Computed values

CdZnSSe (R3m), +1% biaxial strain in the (0001) plane; PBEsol; computed smallest direct gap 0.595 eV; vs expt.: Cd0.5Zn0.5S0.5Se0.5 (wurtzite, P63mc): band gap 2.45 eV (film, 300 K, optical transmission)
magnesium manganese oxide (Mg₄MnO₅) (R-3m); rigid-ion Morse (force field) (remark: without LO-TO splitting); highest zone-center phonon 701 cm⁻¹
Ta5W2C7 (R-3m), at 10 GPa; r2SCAN; density of states within about 0.4 eV of the Fermi level 0.335 states/eV per atom
ReO3-type tungsten trioxide, (001)-plane biaxial strain: +2.4%; TASK; computed band gap 1.09 eV; vs expt.: unstrained WO3 (phase not stated): band gap 2.8 eV (indirect, approximate)
Ga4TeSeS2 (P3m1), -1.2% biaxial strain in the (0001) plane; r2SCAN+D3(BJ); computed smallest direct gap 0.811 eV
yttrium indium nitride (Y₂InN₃) (P-3m1), in the unit cell of Sc₂InN₃; PBEsol; shear modulus (Hill average) 153.4 GPa; Young's modulus (Hill average) 399.1 GPa; elastic constant C11 552.7 GPa; elastic constant C12 225.3 GPa; elastic constant C13 243.8 GPa
sodium beryllium oxide (Na₂Be₂O₃) (P2₁/c); CHGNet 0.3.0 (machine-learned potential) (remark: without LO-TO splitting); highest zone-center phonon 828 cm⁻¹
hafnium titanium silicide (HfTi₃Si₈) (Amm2); PBEsol; computed band gap 0.00 eV
Pb₂Cs₂Br₃Cl₃ (R-3m), (0001)-plane biaxial strain: -1%; PBEsol; lattice constant a 8.034 Å; lattice constant c 20.15 Å; density 4.540 g/cm³; mean distance to the nearest neighbour 3.082 Å; shortest distance from Pb to its first shell of neighbours 2.800 Å; longest distance from Pb to its first shell of neighbours 2.929 Å
hcp hafnium; PBEsol+SOC; density of states within about 0.2 eV of the Fermi level 0.838 states/eV per atom; mean Fermi velocity 3.674 10⁵ m/s
ZrHfSrBaO₆ (P4₂/mmc); r2SCAN+D3(BJ)-ATM; energy relative to the F-43m order 0.278 meV/atom
barium calcium tin hydride (Ba₂CaSnH₈) (P4mm); PBE+D3(BJ); volume 14.5 Å³ per atom
Al₈As₇Sb (Pm); PET-OMat-S (machine-learned potential); formation energy -0.42 eV per atom
In₃P₂Sb (P3m1); LDA; formation energy -0.11 eV per atom
Ga2S2Te (I41md); PBEsol; computed smallest direct gap 2.099 eV
Ge₃Si₂C₃ (Amm2); PBE; lattice constant a 3.336 Å; lattice constant b 5.785 Å; lattice constant c 12.17 Å; density 4.384 g/cm³; mean distance to the nearest neighbour 1.893 Å